Simulation summary

GGA-PBEsol gives Sr2SiO4 (space group I4/mmm) a lowest optical-branch frequency at the BZ center (negative for an imaginary mode) of 145.2 cm-1, an orientationally averaged electronic relative permittivity εr,∞ of 3.846, a polarization-averaged long-wavelength refractive index of 1.961 and a double refraction (ne − no) of -0.011. As measured, Sr2SiO4 (P21/c) has a refractive index of 1.727 (at 656 nm, middle principal value, dispersion immersion method).